Calculated properties

crystal, symmetry, case, expt., theory, result
ferroelectric LiNbO₃, -, "-3% uniaxial strain along [1-100], other dimensions held", "unstrained LiNbO3 (R3c): electronic permittivity 4.5 (single crystal, at 1060 nm, square of refractive index at 1.06 um), refractive index 2.2 (average index)", r²SCAN, wavenumber of the lowest-lying optical phonon at the Brillouin zone centre (negative if imaginary) 162.1 cm^-1; average electronic part of the relative permittivity 4.954; mean long-wavelength refractive index 2.226
CaI₂ (calcium iodide), "Pnnm, #58", -, CaI2 (P-3m1): refractive index 1.8 (at 410 nm), GGA-PBE, average electronic part of the relative permittivity 3.931; mean long-wavelength refractive index 1.983
ordered In₀.₂Ga₀.₄Al₀.₄P, "Imm2, #44", -, -, GFN1-xTB (tight binding), cell volume per atom 23 Å³ per atom
Zn7Se2Te5, R3m, -, -, GGA-PBE, hole effective mass (harmonic mean over directions) 0.205 m0
cubic CoSe₂, "Pa3̄, #205", -, -, GGA-PBE, D(E) averaged from about 0.4 eV below to about 0.4 eV above EF 0.720 states/eV per atom
8H-SiC, P63mc, -1.5% biaxial strain in the (0001) plane, "unstrained SiC (8H, P63mc): a = 3.079, c = 20.147 Å; unstrained SiC (phase not stated): density 3160 kg/m³ (293 K, high purity)", GGA-PBE, lattice parameter a 3.054 Å; lattice parameter c 20.34 Å; ρ 3.243 g/cc; mean distance to the closest neighbouring atom 1.877 Å; min. C–1NN distance 1.876 Å; first-shell C bond distance (max.) 1.902 Å
C40 VSi2, P6222, -, "C44 135.7 GPa (experimental value quoted from Chu et al. 1996), Poisson's ratio 0.167, longitudinal speed of sound 8.76 km/s (by ultrasonic measurement), transverse speed of sound 5.535 km/s (ultrasonic), Debye temperature 660 K (calorimetric, low-temperature specific heat)", MACE-MPA-0 (machine-learned potential), elastic stiffness constant C44 131.8 GPa; Poisson's ratio from the Hill-averaged bulk and shear moduli 0.229; vL (polycrystal) 9.492 km s⁻¹; polycrystalline transverse sound velocity 5.629 km s⁻¹; Debye temperature ΘD from the average sound velocity 797.1 K
HfZrTi2Si4, Pm, +2.4% biaxial strain in the (001) plane, -, GGA-PBE, D(E) averaged from about 0.2 eV below to about 0.2 eV above EF 0.303 states/eV per atom; strain energy per atom 15.18 meV per atom; mean biaxial stress (tension positive) 5.942 GPa
ordered Zr₀.₅Ti₀.₅S₃, -, "nanosheet, +4.5% biaxial strain in its plane", -, PET-OMAD-S+D3(BJ) (machine-learned potential), strain energy per atom 31.07 meV per atom; average in-plane stress (tensile positive) 4.699 N/m
intermetallic IrRhAl₂, "P4/mmm, #123", -, -, r²SCAN, D(E) averaged from about 0.2 eV below to about 0.2 eV above EF 0.281 states/eV per atom; average Fermi velocity 4.680 10⁵ m/s
gray tin (Sn), -, -, -, GGA-PBE, D(E) averaged from about 0.2 eV below to about 0.2 eV above EF 0.048 states/eV per atom
MoSb₂ (molybdenum antimonide), "Pnnm, #58", -0.8% biaxial strain in the (001) plane, -, PET-OMat-S (machine-learned potential), cell volume per atom 24 Å³ per atom